{"compound": "LiCoCr4O8", "space_group": "F-43m", "method": "r2SCAN+U", "remark": "the magnetic order is undecided", "maximum magnetic moment on an individual atom [μ_B]": 2.49, "magnetic polarization J [T]": 0.16, "energetic preference for ferromagnetism over the lowest-lying alternative ordering [meV per magnetic atom]": -22}
{"compound": "CrNbSi", "space_group": "P-62m, No. 189", "system": "no spin", "method": "r2SCAN", "enthalpy of formation [eV per atom]": -0.45}
{"compound": "PtNi5Ti2", "space_group": "Cmcm, No. 63", "method": "PBE", "D_calc [g/cm³]": 9.73, "E_hull (compound itself excluded from the hull) [meV atom⁻¹]": -19, "energy of cohesion [eV per atom]": 5.55, "total DOS at the Fermi energy [per eV per atom]": 0.18}
{"compound": "GaIrRuFe", "space_group": "F-43m, No. 216", "method": "r2SCAN", "net magnetization [μB/atom]": 1.05}
{"compound": "CeScAs", "space_group": "I4/mmm", "method": "r2SCAN", "atomic volume [Å3/atom]": 24.5}
{"compound": "VFe2P", "space_group": "I4/mmm", "method": "r2SCAN", "enthalpy of formation [eV per atom]": -0.20}
{"compound": "GdPd2In", "space_group": "Fm-3m", "method": "r2SCAN", "D_calc [g/cm³]": 10.27, "E_hull (compound itself excluded from the hull) [meV atom⁻¹]": 31, "energy of cohesion [eV per atom]": 4.46, "total DOS at the Fermi energy [per eV per atom]": 0.53}
{"compound": "ZnK3H5", "space_group": "I4/mcm, No. 140", "method": "HSE06", "net magnetization [μB/atom]": 0.00}
{"compound": "TaBrCl4", "space_group": "Pmmn", "method": "r2SCAN+rVV10", "enthalpy of formation [eV per atom]": -1.48}
{"compound": "VCr3N4", "space_group": "P-6m2, No. 187", "method": "PBE", "theoretical bandgap energy [eV]": 0.00}
{"compound": "SnCa2SrO", "space_group": "P4/mmm, No. 123", "method": "r2SCAN", "net magnetization [μB/atom]": 0.00}
{"compound": "CuMnGe", "space_group": "F-43m, No. 216", "method": "PBE", "maximum magnetic moment on an individual atom [μ_B]": 3.67, "magnetic polarization J [T]": 0.96, "abs(P(E_F)) [%]": 43, "energetic preference for ferromagnetism over the lowest-lying alternative ordering [meV per magnetic atom]": 124}
{"compound": "Mn3CdS4", "space_group": "Cmmm, No. 65", "method": "r2SCAN", "atomic volume [Å3/atom]": 18.1}
{"compound": "La3NaI4", "space_group": "P63mc, No. 186", "method": "r2SCAN+rVV10", "D_calc [g/cm³]": 5.91, "E_hull (compound itself excluded from the hull) [meV atom⁻¹]": 159, "energy of cohesion [eV per atom]": 3.63, "total DOS at the Fermi energy [per eV per atom]": 0.51}
{"compound": "Co2Cs2O5", "space_group": "C2/c, No. 15", "method": "r2SCAN+U", "D_calc [g/cm³]": 4.59, "E_hull (compound itself excluded from the hull) [meV atom⁻¹]": 104}
{"compound": "Co2CaP2", "space_group": "I4/mmm, No. 139", "method": "PBE", "D_calc [g/cm³]": 5.13, "E_hull (compound itself excluded from the hull) [meV atom⁻¹]": -56, "energy of cohesion [eV per atom]": 4.65, "total DOS at the Fermi energy [per eV per atom]": 0.52}
{"compound": "BiTlCs2Cl6", "space_group": "Fm-3m, No. 225", "method": "r2SCAN+rVV10", "net magnetization [μB/atom]": 0.00}
{"compound": "CrGaRb2Cl6", "space_group": "Fm-3m, No. 225", "method": "r2SCAN+U", "enthalpy of formation [eV per atom]": -1.65}
{"compound": "AlNaPo2", "space_group": "I4/mcm, No. 140", "method": "HSEsol", "theoretical bandgap energy [eV]": 1.45}
{"compound": "Be2LaH7", "space_group": "Cm, No. 8", "method": "r2SCAN", "atomic volume [Å3/atom]": 8.7}
{"compound": "RuY3", "space_group": "Pnma, No. 62", "method": "r2SCAN", "D_calc [g/cm³]": 5.69, "E_hull (compound itself excluded from the hull) [meV atom⁻¹]": -11, "energy of cohesion [eV per atom]": 4.96, "total DOS at the Fermi energy [per eV per atom]": 0.65}
{"compound": "O'3-NaNiO2", "space_group": "C2/m", "method": "r2SCAN+U+rVV10", "enthalpy of formation [eV per atom]": -1.35}
{"compound": "FeF2", "space_group": "I41/amd", "method": "r2SCAN+U", "atomic volume [Å3/atom]": 15.5, "experiment": "FeF2 (P42/mnm): volume = 12.17 Å³/atom (diffraction)"}
{"compound": "SrBa2As2", "space_group": "P-3m1, No. 164", "method": "PBE", "atomic volume [Å3/atom]": 36.9}